Simulation summary

## Kr (space group Im-3m), at 2 GPa
HSE06+D3 results
mean atomic volume: 38.7 Å³/atom

## TaNbIr6 (space group P-6m2)
DFT-PBEsol results
mean atomic volume: 14.6 Å³/atom

## GeSi5N8 (space group I-4)
PET-OMAD-S (machine-learned potential) results
mean atomic volume: 9.9 Å³/atom

## NbW7 (space group P4/mmm)
DFT (r2SCAN) results
mean atomic volume: 16.1 Å³/atom

## Co2Al2Pb (space group P-3m1)
r2SCAN-L results
mean atomic volume: 15.5 Å³/atom

## FeCu2 (space group Fmmm), +1.5% biaxial strain in the (001) plane
EAM (force field) results
remark: not the ground state
mean atomic volume: 12.0 Å³/atom

## Pb4SSe2Te (space group R3m), R3m order with 20% unlike pairs
DFT (r2SCAN) results
mean atomic volume: 30.0 Å³/atom

## CsCl-type PdIn, +2.4% biaxial strain in the (110) plane
optB86b-vdW results
mean atomic volume: 17.9 Å³/atom

## SrCaZnP2 (space group Cmc21)
DFT-PBEsol results
mean atomic volume: 22.6 Å³/atom

## HfPd3 (space group Pm-3m)
TM results
mean atomic volume: 15.6 Å³/atom
experiment: HfPd3 (P63/mmc): volume = 15.57 Å³/atom (diffraction)

## ZrPt7 (space group Fm-3m)
DFT (r2SCAN) results
mean atomic volume: 15.8 Å³/atom

## TiNb2TaC4 (space group P2/m)
DFT (r2SCAN) results
mean atomic volume: 11.0 Å³/atom

## Ir12FeCo2 (space group I4/m)
DFT-PBEsol results
mean atomic volume: 13.4 Å³/atom

## Ti2HfS4Se2 (space group Cm), at 2 GPa
rev-vdW-DF2 results
mean atomic volume: 19.8 Å³/atom

## HfMgTi2Sb2 (space group I4mm)
vdW-DF-C09 results
mean atomic volume: 20.8 Å³/atom

## Ge2STe (space group R3m)
optB88-vdW results
mean atomic volume: 25.7 Å³/atom